Computed values

Sn2SSeTe2 (space group P3m1, no. 156); rVV10+SOC; density of states within about 0.2 eV of the Fermi energy 0.415 states/eV per atom
Cs$_{2}$ZnSn (space group Cmcm); HISS; electron band mass 0.63 m₀
Mo$_{4}$C (space group I4$_{1}$/amd); vdW-DF3-opt2; density of states within about 0.2 eV of the Fermi energy 0.762 states/eV per atom
CdInAlTe$_{4}$ (space group I-4), lattice parameters set to ZnInAlTe$_{4}$ values; r2SCAN meta-GGA (remark: without LO-TO splitting); highest optical phonon frequency at Γ 323 cm^-1
Co$_{2}$AgAl$_{2}$ (space group C2/m); PBEsol+DMFT; largest persistent d-electron local moment in the paramagnet 0.655 μB; maximum equal-time d-shell moment 1.527 μB; quasiparticle mass renormalization 2.047
Ba$_{2}$La$_{4}$SO$_{7}$ (space group R3m), (0001)-plane biaxial strain: +3%; r²SCAN+SOC; strain-induced change in total energy 17.42 meV per atom; avg. in-plane stress (+ = tension) 4.166 GPa
ZnSiN2 (space group I-42d); DFT (PBEsol); atomic volume 10 Å³/atom
1T-HfS$_{2}$, uniaxial strain ε = +0.75% along [11-20]; HSE06+D3(BJ); calculated band gap 1.8 eV; vs experimental value: unstrained HfS2 (1T layered, P-3m1): band gap 2.0 eV
Ta$_{7}$Mo (space group Cmmm); EAM (force field); lowest zone-center optical phonon frequency (negative if imaginary) 84.01 cm^-1
Nb$_{11}$Ni (space group Immm); DFT (PBEsol); lowest zone-center optical phonon frequency (negative if imaginary) 112.6 cm^-1
HgGa$_{4}$Sb$_{4}$Te (space group R3m), uniaxial strain ε = +2% along [11-20]; r2SCAN meta-GGA; unit-cell edge length a 4.381 Å; lattice parameter c 54.06 Å; mass density 5.990 g/cm³; average distance from each atom to its closest neighbor 2.665 Å; smallest first-neighbour distance of gallium 2.635 Å; maximum first-shell Ga–neighbour separation r$_{max}$ 2.692 Å
PdIn$_{2}$ (space group I4/mcm), (100)-plane biaxial strain: +1.6%; MACE-MPA-0 (machine-learned potential) (remark: without LO-TO splitting); highest optical phonon frequency at Γ 170 cm^-1